First-principles data

Calculations on NbW2 [I4/mmm, tetragonal] with DFT (PBEsol) yield a density of states within about 0.2 eV of the Fermi energy of 0.392 states/eV per atom, a ⟨v_F⟩ of 8.388 10⁵ m/s, a direction-averaged Drude plasma frequency of 7.135 eV, a Drude plasma frequency for light polarized in the basal plane of 7.327 eV, a ħω_p,c of 6.734 eV and a ρ × λ (directional average) of 9.197 10⁻¹⁶ Ω m².
With PBE+U, we obtain for HgCr2Al2O7 [C2/c, monoclinic] a volume per atom of 13.9 Å3/atom.
Calculations on K4BiAsO5 [Amm2] with MACE-MPA-0 (machine-learned potential) yield an E_form of -1.49 eV per atom.
Experimentally, Ti0.5Zr0.5O2 (alloy, Pbcn) at ambient pressure has a band gap of 3.65 eV (diffuse reflectance at room temperature). Calculations on ordered Ti0.5Zr0.5O2 [P-4m2, tetragonal] (at 3 GPa) with DFT-LDA yield a calculated direct band gap of 2.406 eV.
Calculations on Ni3Tl2S2 [R-3m, rhombohedral] with DFT (PBE) yield a density of states within about 0.2 eV of the Fermi energy of 0.757 states/eV per atom.
With DFT (PBEsol), we obtain for GaInAl2N4 [P4/mmm] (at 2 GPa) a CBM effective mass of 0.27 mₑ.
In the lab, unstrained SnSe (Fm-3m) shows a volume of 27.27 Å³/atom (diffraction). With DFT (PBE), we obtain for rock-salt SnSe (-1% biaxial strain in the (001) plane) a volume per atom of 27.2 Å3/atom.
Calculations on Ga2Sb2Se3Te3 [C2/m, monoclinic] with MACE-MPA-0 (machine-learned potential) yield an E_form of -0.23 eV per atom.
Measurements on unstrained MnTiO3 (R3c) find an ordered moment of 3.9 μB (for Mn, at 2 K, by neutron diffraction). Calculations on LiNbO3-type MnTiO3 (-1.5% biaxial strain in the (0001) plane) with r2SCAN meta-GGA yield a max. atomic spin moment m_s of 4.317 μ_B.
With DFT-LDA, we obtain for a nanosheet of NiO an electron work function of 5.37 eV.
With DFT (PBE), we obtain for CuPt-ordered Ga0.5Al0.5As (remark: doubtful) a static relative permittivity of 14.5.
With SevenNet-l3i5 (machine-learned potential), we obtain for MgCd2Hg3Se6 [P3m1, trigonal] (remark: without LO-TO splitting) a highest optical phonon frequency at Γ of 259 cm^-1.